First-principles data

- HgZn$_5$S$_3$Se$_3$ (No. 156): DFT (PBE) density 5.198 g/cm³, mean distance to the nearest neighbour 2.422 Å, lattice constant a 4.010 Å, lattice constant c 19.75 Å, mean distance from the Hg site to its 4 nearest neighbours 2.557 Å
- scandium yttrium aluminum arsenide (ScYAl$_2$As$_4$) (No. 139): SevenNet-0 (machine-learned potential) formation energy -0.76 eV per atom
- LiKBr2 (P4/mmm), on the lattice of LiTlBr2: DFT (PBE) mean distance to the nearest neighbour 3.282 Å, mean distance from the K site to its first shell of neighbours 3.576 Å
- ordered W$_{0.5}$Mo$_{0.5}$O$_3$ (No. 103): revPBE calculated band gap 0.75 eV
- LiAgB$_2$H$_8$ (No. 156): DFT (PBEsol) lattice constant a 4.207 Å, lattice constant c 7.490 Å, density 2.090 g/cm³, mean distance to the nearest neighbour 1.350 Å
- ordered Hf$_{0.25}$Zr$_{0.25}$Ti$_{0.5}$N (No. 47), +0.8% (010) biaxial strain: DFT (PBEsol) density of states within about 0.2 eV of the Fermi level 0.399 states/eV per atom, energy relative to the unstrained cell 2.972 meV/atom, mean in-plane stress, positive in tension 5.241 GPa
- ordered Mg$_{0.25}$Cd$_{0.25}$Zn$_{0.5}$Te (No. 6): PET-MAD-S 1.6+D3(BJ) (machine-learned potential) lowest optical phonon at the zone centre (negative if imaginary) 37.68 cm⁻¹
- bismuth trifluoride (No. 225): mBJ hole mass (harmonic mean over directions) 2.721 m_e
- diamond-cubic Ge (Fd-3m): DFT (PBE) volume 24.0 Å³ per atom; vs experiment: volume 22.64 Å³/atom (298 K, diffraction)
- AlBN2 (P3m1), -2.4% biaxial strain in the (0001) plane: GW (G₀W₀@PBE) calculated smallest direct gap 6.731 eV
- B2 LuAu: DFT (PBEsol) formation energy -0.86 eV per atom
- PbHg$_3$Se$_2$Te$_2$ (No. 160): PET-MAD-S 1.6 (machine-learned potential) formation energy -0.20 eV per atom
- CuAu-ordered In$_{0.5}$Ga$_{0.5}$P: DFT (PBEsol) calculated band gap 0.91 eV; vs experiment: In0.5Ga0.5P (phase not stated): band gap 1.83 eV (p-type)
- SnGeS2, sheet, on the lattice of SnGeSe2: PBE0@PBE calculated smallest direct gap 2.776 eV
- AsBrCd₂ (P3m1), (0001) in-plane biaxial strain of +0.5%: DFT (PBEsol) (remark: without LO-TO splitting) highest zone-center phonon 206 cm⁻¹
- Co-Fe compound CoFe (No. 166): optB88-vdW volume 11.2 Å³ per atom; vs experiment: CoFe (Pm-3m): volume 11.66 Å³/atom (diffraction)
- ordered GaTe$_{0.25}$Se$_{0.75}$ (No. 10), +3% (001) biaxial strain: r2SCAN+D3(BJ) longest distance from Te to its first shell of neighbours 2.669 Å, strain normal to the (001) plane -1.724 %
- Mg$_4$PbP$_2$As$_2$ (No. 123): r2SCAN meta-GGA density of states within about 0.2 eV of the Fermi level 0.628 states/eV per atom
- SnGe7Si2 (R3m), -1% biaxial strain in the (0001) plane: PET-MAD-S 1.6 (machine-learned potential) volume 23.1 Å³ per atom
- scandium indium gallium oxide (ScIn$_2$GaO$_6$) (No. 146): vdW-DF2 (remark: doubtful: it includes the strain energy of another functional's geometry) formation energy -2.33 eV per atom
- Y3Sc2Ga3N8 (Cm): DFT (PBEsol) (remark: doubtful) hole mass (harmonic mean over directions) 1.525 m_e
- cesium silver chromium chloride (Cs$_2$AgCrCl$_6$) (No. 164), uniaxial [11$\bar{2}$0] strain of -1%: DFT (PBE) calculated band gap 1.56 eV
- ordered In$_{0.5}$Ga$_{0.5}$S (No. 164): PBE+D3(BJ) formation energy -0.62 eV per atom
- indium monotelluride (No. 140): DFT-LDA volume 30.2 Å³ per atom; vs experiment: InTe (Fm-3m): volume 29.22 Å³/atom (diffraction)
- ordered SrHf$_{0.5}$Zr$_{0.5}$O$_3$ (No. 123): DFT (PBEsol) volume 13.9 Å³ per atom
- ordered Hg$_{0.5}$Zn$_{0.5}$S (No. 156), +0.5% (10$\bar{1}$0) biaxial strain: DFT (PBEsol) lattice constant c 6.611 Å, density 6.145 g/cm³, mean distance to the nearest neighbour 2.381 Å, shortest distance from Hg to its first shell of neighbours 2.512 Å, longest distance from Hg to its first shell of neighbours 2.523 Å, strain normal to the (10-10) plane -0.546 %
- ordered Cd$_{0.5}$Hg$_{0.5}$Se$_{0.5}$Te$_{0.5}$ (No. 156): Stillinger-Weber (force field) bulk modulus 47 GPa
- ordered In$_{0.8}$Al$_{0.2}$P (No. 8), uniaxial [010] strain of -2.25%: DFT (PBEsol) electron effective mass 0.08 electron masses
- orthorhombic calcium manganite: PBE+U volume 10.8 Å³ per atom
- brucite-type H$_2$NiO$_2$, -0.75% (0001) biaxial strain: LDA+U magnetic moment 0.40 μB per atom
- 2H-silicon carbide, +1.5% (0001) biaxial strain: DFT-LDA (remark: without LO-TO splitting) highest zone-center phonon 838 cm⁻¹; vs experiment: unstrained SiC (3C (zinc blende), F-43m): highest zone-centre phonon 797.5 cm⁻¹ (292 K, FTIR reflectance)
- platinum nickel silicide (PtNi$_2$Si$_6$) (No. 164): SevenNet-0 (machine-learned potential) lowest optical phonon at the zone centre (negative if imaginary) 30.50 cm⁻¹